First-principles data

[strained cells' levels (r2SCAN, without spin-orbit coupling)] wurtz-stannite AgCd2GaS4: electrons' deformation potential = 4.8 eV
[evGW0 from r2SCAN] CaAl2Si2-type BaCd2As2: least direct gap by evGW0 = 0.98 eV [expt.: band gap = 0.73 eV (powder, photoluminescence)]
[r2SCAN meta-GGA] (10-14) BaGa2Sb2O7 surface in R32: surface energy = 0.74 J/m²
[r2SCAN meta-GGA] AcAlO3 in Pm-3m: calculated band gap = 4.73 eV
[HSE06 hybrid DFT] CuZn2AlSe4 in I-42m: formation energy = -0.84 eV per atom
[r2SCAN+rVV10] Ca2In2SeS4 in P-3m1: formation energy = -1.46 eV per atom
[DFT (PBEsol)] (0 1 0) In2AlN3 surface in Cmc2_1: surface energy = 1.64 J/m²
[r2SCAN meta-GGA] Na3LiWO5 in P-1: bulk modulus = 68 GPa
[r2SCAN meta-GGA] (2 0 -1) Cd3Ga2Te6 surface in C2: surface energy = 0.30 J/m²
[AMSET without the carriers' screening of phonons (r2SCAN's bands fitted to HSE06's, with spin-orbit coupling)] rhombohedral Bi2Te3 in R-3m: Seebeck coefficient with 10¹⁹ electrons per cm³ at 300 K by AMSET = -177 μV/K, rate at which polar phonons scatter electrons in the pure crystal at 300 K = 33.7 per ps, share of polar phonons in the pure crystal's scattering of electrons at 300 K = 92 %
[r2SCAN meta-GGA] RuIrO4 in Cmmm: formation energy = -1.08 eV per atom
[HSE06+D3] In2SbAs in I-42d: formation energy = -0.20 eV per atom
[Boltzmann equation in r2SCAN] chalcopyrite ZnSiAs2 in I-42d: share of the lattice thermal conductivity that is tunnelling between modes at 300 K by the Boltzmann equation in r2SCAN = 0.72 %, ratio of the best direction's lattice thermal conductivity to the worst's at 300 K by the Boltzmann equation in r2SCAN = 1.08, lattice thermal conductivity in its worst direction at 300 K by the Boltzmann equation in r2SCAN = 20.96 W/(m K), mean width of the phonons, as a share of their frequency, at 300 K by the Boltzmann equation in r2SCAN = 0.46 %, mean lattice thermal conductivity at 300 K by the Boltzmann equation in r2SCAN = 22.06 W/(m K), mean lattice thermal conductivity in r2SCAN at 300 K in grains of 50 nm = 5.8 W/(m K) [expt.: thermal conductivity = 14 W/(m K) (300 K)]
[Kwant, on bands from HSE06 with spin-orbit coupling] Mg2GaSbN4 in Pmn21: peak forward tunnelling current = -4 log₁₀ of A/cm², tunnelling resistance at zero bias = 2.1 log₁₀ of Ω cm², tunnelling current at a reverse bias of 0.3 V = -0.75 log₁₀ of A/cm²
[r2SCAN, from the optical spectrum] Zr3Be2B4 in P-62m: plasma energy of the free electrons = 4.94 eV
[r2SCAN+rVV10] BiAsTe3 in P21/m: net magnetic moment = 0.00 μB per atom